First-principles data

Crystal & Space group & Case & Theory & Remark & Result & measured \\
\hline
Ir3In & Pm-3m & Cd substituting for In, 1 in 8 & BLYP & - & N(E) within ~0.4 eV of E$_{F}$ 1.000 states/eV per atom & - \\
LiNaO & P6$_{3}$/mmc & neutral Vac$_{\mathrm{Na}}$ center, relative to the pure elements, supercell of 24 atoms & PBE+D3(BJ) & doubtful: it includes the strain energy of another functional's geometry & formation energy 2.78 eV & - \\
AlGa$_{3}$As$_{4}$ & P3m1 & neutral Ga$_{\mathrm{Al}}$ center, relative to the pure elements, supercell of 32 atoms & DFT-LDA & doubtful & formation energy 0.36 eV & - \\
Hf$_{3}$Ge$_{2}$ & P4/mbm & As$_{\mathrm{Ge}}$ center, site fraction 1/12 & LAK & doubtful: it includes the strain energy of another functional's geometry & ΔE$_{sub}$ -0.54 eV & - \\
CoB & Pnma & - & GGA-PBE & doubtful: the average over energy may be far from the value at the Fermi level itself, and can even change the other way & N(E) within ~0.4 eV of E$_{F}$ 0.312 states/eV per atom & - \\
Al$_{2}$BiScO$_{6}$ & R3 & neutral Vac$_{\mathrm{Sc}}$ center, supercell of 40 atoms & r2SCAN meta-GGA & - & average outward displacement of the defect's nearest neighbors 0.235 Å; largest displacement of a host atom 0.300 Å & - \\
Sn2STe & Cm & (010) surface, 6.4 Å film & GGA-PBE & doubtful: it includes the strain energy of another functional's geometry & surface energy per unit area 0.30 J/m² & - \\
rhombohedral Bi$_{2}$Se$_{3}$ & R-3m & - & PBE+D3(BJ) & - & cell volume per atom 28.1 Å³/atom & volume = 28.38 Å³/atom (diffraction) \\
BiSbSeTe$_{2}$ & P2/m & 2D slab, 1-layer slab & PET-OMAD-S+D3(BJ) (machine-learned potential) & - & energy of cleavage 0.70 J/m² & - \\
GaInSe$_{2}$ & P-3m1 & 2D slab, thickness of 3 layers & HSE06@PBE & - & computed minimum vertical band gap 1.538 eV & - \\
GeSiCSn (11-20) surface & P3m1 & 7.5 Å thick layer & GGA-PBEsol & doubtful: it includes the strain energy of another functional's geometry & surface energy per unit area 0.90 J/m² & - \\
MgSiN2 & P3m1 & - & GGA-PBE & - & highest Γ-point phonon frequency of the simulation cell 1025 cm-1 & - \\
Mo2S3Se & P21/m & - & optB88-vdW & - & hole effective mass (harmonic mean over directions) 0.856 m₀ & - \\
Ni & - & (110)-oriented film, approximately 9 Å thick, with Co on the outermost Ni sites & GGA-PBEsol & - & computed band gap E$_{g}$ 0.00 eV & - \\
HfSnS4 & P3m1 & Cl substituting for S (site 3 of 4), 1 in 16 & r2SCAN meta-GGA & doubtful & total magnetization of the cell 0.333 μB; largest atomic spin magnetic moment 0.062 μB & - \\
Cd$_{3}$Zn$_{2}$MgO$_{6}$ & Cm & - & AM05+U & doubtful: it includes the strain energy of another functional's geometry & mixing enthalpy with respect to Cm MgZn$_{5}$O$_{6}$ and Cm MgCd$_{5}$O$_{6}$ 20.79 meV atom⁻¹ & - \\
Ge & - & - & r2SCAN meta-GGA & - & v$_{L}$ (polycrystal) 5.281 km/s; transverse wave speed c$_{T}$ in a polycrystalline solid 3.236 km/s; Debye temperature derived from elastic moduli 374.4 K & longitudinal speed of sound = 5.41 km/s, transverse speed of sound = 3.1 km/s (293 K), Debye temperature = 366 K (cubic, 300 K) \\
Al (001) surface & - & 6.0 Å thick layer & MACE-MPA-0 (machine-learned potential) & - & surface energy per unit area 0.97 J/m² & Al (Fm-3m): mean surface energy = 1.14 J/m² (in ultra high vacuum or helium) \\
wurtzite AlP (10-10) surface & P6$_{3}$mc & 13.5 Å thick layer & rSCAN & - & electron affinity 3.92 eV & - \\
PbO & - & Al$_{\mathrm{Pb}}$ center in a sheet, doped with 25% aluminum & r2SCAN meta-GGA & doubtful & VBM depth below vacuum 2.72 eV & - \\
NbO (110) surface & Pm-3m & 13.8 Å thick layer & r2SCAN meta-GGA & - & WF 3.21 eV & - \\
gamma-P$_{3}$N$_{5}$ (100) surface & Imm2 & 5.2 Å thick layer & GGA-PBEsol & - & computed minimum vertical band gap 1.899 eV & - \\
Cd$_{4}$SeS$_{3}$ & P-43m & - & PBE+D3 & - & cell volume per atom 25.8 Å³/atom & - \\
CuAuCs$_{2}$O$_{2}$ (010) surface & C2/m & 8.7 Å thick layer & r2SCANh & - & electron affinity 1.15 eV & - \\
Cs2LiGaH5F & Cm & - & GGA-PBEsol & - & mean high-frequency relative permittivity 3.408; orientationally averaged refractive index in the long-wavelength limit 1.846 & - \\
Ga3AsBi2 & Imm2 & (010) surface, 6.5 Å film & GGA-PBEsol & doubtful & N(E) within ~0.2 eV of E$_{F}$ 0.133 states/eV per atom & - \\
CuAuNi$_{2}$Fe$_{2}$ & Pm & Zn$_{\mathrm{Au}}$ center, doped with 16.7% zinc & GGA-PBE & - & unit cell dimension a 4.466 Å; cell parameter along the b axis 2.630 Å; c-axis lattice parameter 6.416 Å; mean dopant–neighbour distance over the 12 closest atoms 2.618 Å; atomic volume change ΔΩ/Ω$_{0}$ -1.284 % & - \\
HfSiC$_{2}$ & P3m1 & - & PET-OMat-S (machine-learned potential) & doubtful: the cell is unstable against strain in DFT & elastic constant C$_{44}$ 6.27 GPa & - \\
Mg3SSeTe & P3m1 & - & GGA-PBE & - & cell volume per atom 27.9 Å³/atom & - \\
SnPb$_{4}$Ge & P4/mmm & - & GGA-PBEsol & - & N(E) within ~0.4 eV of E$_{F}$ 0.436 states/eV per atom & - \\
MoGeSi (100) surface & Cmmm & 4.6 Å thick layer & GGA-PBE & - & WF 4.41 eV & - \\
Mg2SnSiN4 & I-4 & - & PET-OMat-S+D3(BJ) (machine-learned potential) & - & elastic constant C$_{44}$ 120.8 GPa & - \\